Sn6STe5 (P-3m1) (at 1 GPa) was studied in optB88-vdW, where its volume equals 30.8 Å^3/atom.

NbIr5Al4 (P4/mmm) was studied in HSE06, where its volume equals 13.8 Å^3/atom.

TiTe2 (Fd-3m) was studied in PBEsol, where its volume equals 26.2 Å^3/atom. In experiments on TiTe2 (P-3m1), the volume is 26.76 Å³/atom (diffraction).

ZrNi6Al (P4/mmm) was studied in AM05, where its volume equals 11.7 Å^3/atom.